Na6TiV2F18 (P-3m1, trigonal) / PBE+U / volume 14.0 Å³ per atom
LiV2O4 (Fd-3m), -4.5% uniaxial strain along [001] / DFT (PBEsol) / volume 9.5 Å³ per atom [lab value: unstrained LiV2O4 (Fd-3m): volume = 10.00 Å³/atom (295 K, diffraction)]
Ga3AlO6 (R3), -1% biaxial strain in the (0001) plane / GFN1-xTB (tight binding) / volume 10.2 Å³ per atom
ZnSnN2 (P-6m2) / r2SCAN+rVV10 / volume 14.6 Å³ per atom
ZnSiS3 (R3c) / PET-OMat-S (machine-learned potential) / volume 17.3 Å³ per atom
TbAl4 (Imma), -2% biaxial strain in the (001) plane / MACE-MPA-0 (machine-learned potential) / volume 18.6 Å³ per atom
rock-salt ScP (Fm-3m) / DFT (PBE) / volume 18.7 Å³ per atom [lab value: volume = 18.74 Å³/atom (diffraction)]
TaW3Si8 (I4/mmm, tetragonal), +1% uniaxial strain parallel to [001] / MACE-MPA-0 (machine-learned potential) / volume 13.7 Å³ per atom
GaAlO3 (R3m, rhombohedral), -0.8% equibiaxial strain in (11-20) / MACE-MPA-0 (machine-learned potential) / volume 9.7 Å³ per atom
MgCo6Ge3Si3 (P-6m2, hexagonal), external pressure of 3 GPa / PET-OMAD-S (machine-learned potential) / volume 11.9 Å³ per atom
ScCu2GaO4 (P-3m1, trigonal), +1.6% uniaxial strain parallel to [0001] / PBE+U / volume 12.4 Å³ per atom
GaBNSb (R3m, rhombohedral) / PET-MAD-S 1.6 (machine-learned potential) / volume 15.2 Å³ per atom